Calculated properties

We ran HSE06 on TlVO3 [Pbcm] and found that its theoretical band gap is 3.9 eV. We ran GW (G0W0@r2SCAN) on LiPO3 [No. 161] and found that its theoretical band gap is 6.5 eV. When Ra3Ir4Sn4 [No. 217] is calculated with r2SCAN+rVV10, the theoretical band gap is 0.0 eV. We ran HSE06 on Ba2ZnO3 [No. 71] and found that its theoretical band gap is 2.2 eV. When TlAlS2 [C2/c] is calculated with HSE06, the theoretical band gap is 2.2 eV. We ran GW (G0W0@r2SCAN) on InTiSBr5 [No. 10] (start: r²SCAN) and found that its theoretical band gap is 3.2 eV. When PbTi2SnO6 [No. 146] is calculated with HSE06, the theoretical band gap is 2.4 eV. We ran HSE06 on KTmS2 [No. 166] (remark: 4f levels left out) and found that its theoretical band gap is 3.2 eV. When Cs2BiCl4F [No. 123] is calculated with G0W0 with spin-orbit coupling, the theoretical band gap is 4.6 eV. When MgInCl3 [No. 148] is calculated with r2SCAN+rVV10, the theoretical band gap is 3.0 eV. We ran HSE06 on Nb3BrCl6 [No. 139] and found that its theoretical band gap is 0.9 eV. When Bi2MgTiO6 [No. 146] is calculated with HSE06 with spin-orbit coupling, the theoretical band gap is 3.7 eV. When Er4Cu(C2O4)2(HPO3)4(OH)·7H2O [No. 1] is calculated with an optimally tuned hybrid (remark: 4f levels left out), the theoretical band gap is 5.5 eV. We ran HSE06 on Ba2SiSe4 [No. 11] and found that its theoretical band gap is 3.2 eV. When Ir6BeSn5B [No. 174] is calculated with r2SCAN, the theoretical band gap is 0.0 eV. When YTh3N5 [No. 156] is calculated with HSE06, the theoretical band gap is 2.1 eV. We ran r2SCAN on Li2ThN2 [No. 164] and found that its theoretical band gap is 2.6 eV. When Pd9B [No. 2] is calculated with r2SCAN, the theoretical band gap is 0.0 eV. When KLiTe [No. 129] is calculated with HSE06, the theoretical band gap is 3.4 eV. We ran HSE06 on ThNH [F-43m] and found that its theoretical band gap is 3.4 eV. When LiInSe2 [No. 166] is calculated with r2SCAN, the theoretical band gap is 1.3 eV. Experiment gives LiInSe2 (Pna21) a band gap of 2.83 eV (298 K). We ran HSE06 on ordered Ba0.5Sr0.5Cu2O2 [No. 119] and found that its theoretical band gap is 2.8 eV. When Pd2B [No. 58] is calculated with r2SCAN+rVV10, the theoretical band gap is 0.0 eV. We ran HSE06 on Ag2ZnI4 [I-4] and found that its theoretical band gap is 3.2 eV. We ran r2SCAN+rVV10 on LaPd3Se4 [Pm-3n] and found that its theoretical band gap is 0.0 eV. When HgPbP14 [No. 62] is calculated with HSE06, the theoretical band gap is 2.0 eV. We ran HSE06 on ordered Ga0.25Al0.75Sb [No. 215] and found that its theoretical band gap is 1.1 eV. When SrNbO2N [No. 46] is calculated with HSE06, the theoretical band gap is 2.5 eV. Measurements on SrNbO2N (alloy, I4/mcm) find a band gap of 1.9 eV (optical absorption edge). When Li2WO4 [No. 227] is calculated with HSE06, the theoretical band gap is 6.4 eV. Measurements on Li2WO4 (R-3) find an optical gap of 4.1 eV (direct allowed Tauc fit, UV-Vis Kubelka-Munk Tauc plot). When K2Si4O9 [C2] is calculated with HSE06, the theoretical band gap is 6.4 eV. We ran HSE06 on WOSe3 [No. 13] and found that its theoretical band gap is 0.4 eV. We ran HSE06+D3 on ordered Ga0.25Al0.75As [No. 156] and found that its theoretical band gap is 2.1 eV. Experiment gives Ga0.25Al0.75As (alloy, F-43m) a band gap of 2.0 eV (300 K, indirect, Schottky barrier photoresponse).